Calculated properties

SnGe3 (R3m) by MACE-MPA-0 (machine-learned potential) -> V/N 26 Å³/atom
SnNaP (No. 36), Si-on-P substitution (Si_P), at a (10-10) biaxial strain of +1% (ordered structure's axes), site fraction 1/8 by SCAN (remark: doubtful: it includes the strain energy of another functional's geometry) -> substitution energy E_sub 1.7 eV
ordered Si0.5Ge0.5O2 (No. 173) by MACE-MPA-0+D3(BJ) (machine-learned potential) -> V/N 17 Å³/atom
PbBrI (No. 160), 2D form, 3 ML by rSCAN (remark: doubtful) -> ionisation energy 6.5 eV
FeLaO3 (No. 221) by MACE-MPA-0 (machine-learned potential) -> longitudinal sound speed in the polycrystalline material 6.723 km/s, transverse wave speed c_T in a polycrystalline solid 3.756 km/s, Debye temperature from elastic constants 538.7 K
ordered CrAs0.5Sb0.5 (No. 187), (11-20) surface plane, slab thickness = 7.6 Å by GGA-PBE -> surface formation energy 1.0 J m⁻²
ordered Ta0.5Nb0.5C (No. 187), (11-20) surface plane, slab thickness = 7.8 Å by GGA-PBE -> ⟨d_NN⟩ 2.149 Å, z_max − z_min of the slab's atomic positions 6.136 Å, shortest interatomic distance d_min 2.052 Å
ordered In0.5Ga0.5Se (No. 160) by LDA (remark: doubtful: the gap is so narrow that the bands may be inverted) -> m_e* 0.05 m_0
WSSe (No. 8), 2D form, 2 ML by vdW-DF-cx (remark: doubtful) -> ionisation energy 5.2 eV
MgAg (R-3m), (10-10) surface, 3.5 Å film by GGA-PBE -> work function Φ 3.8 eV
tetragonal WO3 (P4/ncc) by PET-OMAD-S (machine-learned potential) -> V/N 14 Å³/atom; vs measured: volume = 13.74 Å³/atom (diffraction)
ZrSe2 (P21/c) by rev-vdW-DF2 (remark: doubtful: it includes the strain energy of another functional's geometry) -> enthalpy of formation -1.3 eV per atom
SnSi2Ge3 (No. 44), (010) surface plane, 6.0 Å thick hydrogen-passivated film by HSE06@PBE -> theoretical lowest direct bandgap 1.747 eV
HfZr2TiN4 (P2/m), S substituting for N (next to 2 Hf, 1 Ti and 3 Zr), 12.5% S by r²SCAN -> lattice constant a 5.591 Å, unit cell dimension b 3.261 Å, lattice parameter c 5.621 Å, avg. dopant–NN distance (6 neighbors) 2.468 Å, relative variation of the volume per atom 6.835 %
Hf3ZrO8 (P-42m), neutral Hf vacancy (site 2 of 2), 24-atom cell by SCAN -> cell spin magnetic moment 4 μB, largest single-site spin moment (m_max) 0.680 μB
cubic BiNa3, neutral Na vacancy (V_Na) (next to 4 Bi and 4 Na), periodic cell with 32 atoms by LDA (remark: doubtful) -> cell spin magnetic moment 0.000 μB, largest single-site spin moment (m_max) 0.000 μB